According to PBEsol+D3(BJ), a nanosheet of monoclinic In3Ga3S2Se4 in Cm (1 ML) (remark: doubtful: it includes the strain energy of another functional's geometry) has an enthalpy of formation of -0.44 eV/atom.
At the GGA-PBE level, monoclinic Sn2SiGeO8 in Pm shows an enthalpy of formation of -1.78 eV/atom.
According to LDA, tetragonal ordered Sn0.5Ge0.5O2 in I41md (remark: doubtful: it includes the strain energy of another functional's geometry) has an enthalpy of formation of -1.97 eV/atom.
According to LAK, monoclinic ordered Ge0.5Si0.5O2 in C2 (remark: doubtful: it includes the strain energy of another functional's geometry) has an enthalpy of formation of -2.41 eV/atom.
At the GGA-PBE level, hexagonal nickel nitride shows an enthalpy of formation of 0.04 eV/atom.
According to PET-OMAD-S (machine-learned potential), In4SbP3 in P-43m has an enthalpy of formation of -0.13 eV/atom.
At the LDA level, a nanosheet of Bi5SbTe3Se6 (remark: doubtful: it includes the strain energy of another functional's geometry) shows an enthalpy of formation of -0.18 eV/atom.
According to PBE+D4, a nanosheet of Ga6Se3Te2S (remark: doubtful: it includes the strain energy of another functional's geometry) has an enthalpy of formation of -0.41 eV/atom.
According to LDA, sulvanite (Cu3VS4) has an enthalpy of formation of -0.70 eV/atom.
According to PET-OMat-S (machine-learned potential), Fe2Ni in I4/mmm has an enthalpy of formation of -0.02 eV/atom.
At the GGA-PBE level, hexagonal ordered W0.5Mo0.5N in P-6m2 (remark: doubtful: it includes the strain energy of another functional's geometry) shows an enthalpy of formation of -0.21 eV/atom.
According to PBE+D3(BJ), AlGa7N8 in P3m1 (remark: doubtful: it includes the strain energy of another functional's geometry) has an enthalpy of formation of -0.81 eV/atom.
According to GGA-PBE, hexagonal BaLu2Zr in P-6m2 (remark: doubtful: it includes the strain energy of another functional's geometry) has an enthalpy of formation of 0.22 eV/atom.
According to GGA-PBE, orthorhombic HfTa2TiO8 in Cmm2 has an enthalpy of formation of -2.93 eV/atom.
According to GGA-PBE, cubic LaO (lanthanum monoxide) in Fm-3m (remark: doubtful: it includes the strain energy of another functional's geometry) has an enthalpy of formation of -2.72 eV/atom.
At the GGA-PBEsol level, TiNbN2 in I41/amd shows an enthalpy of formation of -1.56 eV/atom.
According to GGA-PBEsol, Zn4Te3Se in P-43m has an enthalpy of formation of -0.45 eV/atom.
According to PBE+D3(BJ), a nanosheet of monoclinic WMo2S6 in Cm (1 ML) has an enthalpy of formation of -0.89 eV/atom.
According to PET-MAD-S 1.6 (machine-learned potential), rhombohedral ordered In0.5Ga0.5Te in R-3m has an enthalpy of formation of -0.32 eV/atom.
According to optB88-vdW, CuAu-type NaBi has an enthalpy of formation of -0.32 eV/atom. When it is measured, the formation enthalpy is -63.5 kJ/mol (powder).
According to GGA-PBEsol, orthorhombic Sc3InAlN5 in Imm2 has an enthalpy of formation of -1.41 eV/atom.
At the RPBE level, cubic boron nitride (remark: doubtful: it includes the strain energy of another functional's geometry) shows an enthalpy of formation of -1.03 eV/atom. Experiment gives it a formation enthalpy of -266.9 kJ/mol (powder, 298.15 K, fluorine bomb calorimetry).
According to rev-vdW-DF2, a nanosheet of monoclinic PbGeO2 in Pc (1 ML) has an enthalpy of formation of -1.28 eV/atom.
According to r²SCAN, rhombohedral ordered GaP0.2As0.8 in R3m (remark: doubtful: it includes the strain energy of another functional's geometry) has an enthalpy of formation of -0.46 eV/atom.
According to SevenNet-l3i5 (machine-learned potential), tetragonal CsTiI2Cl in P4/mmm has an enthalpy of formation of -1.25 eV/atom.
According to PET-MAD-S 1.6 (machine-learned potential), CrB-type zirconium monosilicide has an enthalpy of formation of -0.99 eV/atom. When ZrSi (phase not stated) is measured, the formation enthalpy is -148 kJ/mol.
According to GGA-PBEsol, α-germanium(IV) nitride has an enthalpy of formation of -0.16 eV/atom. In experiments on Ge3N4 (phase not stated), the formation enthalpy is -15.7 kcal/mol (298 K).
According to WC, orthorhombic CaPbZr2O6 in Pmm2 has an enthalpy of formation of -2.90 eV/atom.
At the rev-vdW-DF2 level, W4S4Se3Te in Pm shows an enthalpy of formation of -0.69 eV/atom.
According to LDA, Sn3PbO4 in I4mm has an enthalpy of formation of -1.50 eV/atom.
According to GGA-PBEsol, orthorhombic SrMgC2O6 in Pmc21 (remark: doubtful: it includes the strain energy of another functional's geometry) has an enthalpy of formation of -2.18 eV/atom.
At the rev-vdW-DF2 level, a nanosheet of monoclinic BiSb5Se2Te7 in Cm (1 ML) shows an enthalpy of formation of -0.10 eV/atom.